hexagonal MoSeTe (space group P6_3mc, No. 186), nanosheet, 3L / HSE06@PBE (remark: doubtful) / ionization potential (IP) 5.58 eV
rhombohedral AuCrS2 (space group R-3m, No. 166), (11-20) face, thickness t = 7.1 Å / PBE / ionization potential (IP) 5.23 eV
orthorhombic SnPb2S3 (space group Immm, No. 71) / LDA / calculated band gap Eg 0.00 eV
FePdSn3Pb (space group C2) / SevenNet-0 (machine-learned potential) / bulk modulus K 68 GPa
ThCr2Si2-type BaRh2As2, Cs_Ba center, 1 of 5 replaced / r2SCAN / unit-cell edge length a 4.047 Å / cell parameter along the c axis 13.32 Å / doped-site bond distance d_avg, averaged over the 20 nearest neighbours 3.751 Å / relative change in volume per atom 1.858 %
3C-silicon carbide, In_Si center, 1 of 27 replaced / PBE0 / calculated widest band gap in the vicinity of the Fermi level 1.947 eV / calculated HOMO-LUMO gap 0.000 eV [experiment: undoped SiC (β (cubic, 3C), F-43m): band gap = 2.3 eV]
wurtzite magnesium oxide (space group P6_3mc, No. 186) / optB88-vdW / cell volume per atom 12.3 Å^3/atom [experiment: MgO (Fm-3m): volume = 9.34 Å³/atom (diffraction)]
monoclinic LiCrS2 (space group C2/m, No. 12), V_Cr× center, cell size N_atoms = 32 / PBEsol (remark: doubtful: the moment doesn't fit the electron count, so bands are partly filled on this k-mesh) / total magnetic moment per cell 2.123 μB / maximum spin magnetic moment on a single atom 2.498 μB
fluorite-type nickel disilicide, Ge_Si center, 1 of 16 replaced / rSCAN (remark: doubtful: it includes the strain energy of another functional's geometry) / ΔE_sub 0.50 eV
cubic Zr4Co7Ge6 (space group Im-3m, No. 229), Hf_Zr center, 1 of 8 replaced / PET-OMat-S (machine-learned potential) / ΔE_sub 0.11 eV
Sn2SSe3 (space group Pc), sheet, 1 layer / optB88-vdW (remark: doubtful: it includes the strain energy of another functional's geometry) / ΔHf -0.29 eV/atom
monoclinic InGaSeTe (space group C2, No. 5), (100) face, thickness t = 12.7 Å / PBE / surface formation energy 0.07 J/m2